Calculated properties

LaRu3B2 in #191
functional: DFT (PBEsol)
DOS within ~0.4 eV of EF: 0.732 states/eV per atom

Nb2AsP in Imm2, (010) surface, 10.1 Å film
functional: DFT-LDA
DOS within ~0.2 eV of EF: 0.542 states/eV per atom

Hf3S5Te, neutral S vacancy (site 4 of 5) in a sheet, 27-atom cell, from the pure elements
functional: PET-OMat-S (machine-learned potential)
formation enthalpy: 3.48 eV

ordered Hf0.5Zr0.5S2 in #12
functional: r2SCAN+D3(BJ)
calculated electronic band gap: 1.22 eV

In3GaSb4 in R3m, neutral In vacancy (site 1 of 3), 32-atom cell
functional: DFT (PBEsol)
DOS within ~0.4 eV of EF: 0.324 states/eV per atom

ordered Mg0.5Zn0.5Se(11-20) in #160, 12.2 Å film
functional: PBEsol+D3(BJ)
ionization potential (IP): 5.93 eV

graphite (C) in #194, isolated sheet, 1 layer
functional: DFT-LDA
work function φ: 4.48 eV
experimental value: C (P63/mmc): work function = 4.8 eV (film, 7 layers, Kelvin probe force microscopy in ultra-high vacuum)

Pb2SSe in R-3m, (11-20) surface, 10.8 Å film
functional: DFT (PBE)
CBM depth below vacuum: 4.30 eV

scheelite-type HfGeO4(001), 7.9 Å film
functional: PBE0@PBE
calculated Eg^dir: 6.300 eV

GeSiO4 in C2
functional: HSE06@PBE
calculated electronic band gap: 6.48 eV

PtAu(11-20) in #187, 8.3 Å film
functional: DFT (PBE)
remark: doubtful: it includes the strain energy of another functional's geometry
surface energy per unit area: 1.44 J/m²

Ga8Te2Se5S in P3m1, Br substituting for Te (site 2 of 2), 25% Br
functional: PBE+D3(BJ)
cell length a: 3.819 Å
c: 32.09 Å
avg. dopant–NN distance (3 neighbors): 2.792 Å
relative variation of the volume per atom: -1.325 %

Pt3PdGeSi3 in #6
functional: DFT-LDA
DOS within ~0.4 eV of EF: 0.269 states/eV per atom

ordered Ga0.4Al0.6P0.6As0.4(100) in #44, 7.9 Å film
functional: PBE0@PBE
calculated Eg^dir: 2.631 eV

Bi2O2S in #139, F-on-O substitution, 1 in 10
functional: DFT (PBEsol)
cell length a: 3.853 Å
c: 11.90 Å
avg. dopant–NN distance (4 neighbors): 2.461 Å
relative variation of the volume per atom: 1.342 %

montroydite (HgO) in Pnma, neutral O vacancy, 32-atom cell
functional: PBE+D3(BJ)
average displacement of first-nearest-neighbor atoms away from the defect site: -0.266 Å
maximum change in position of a host atom: 0.397 Å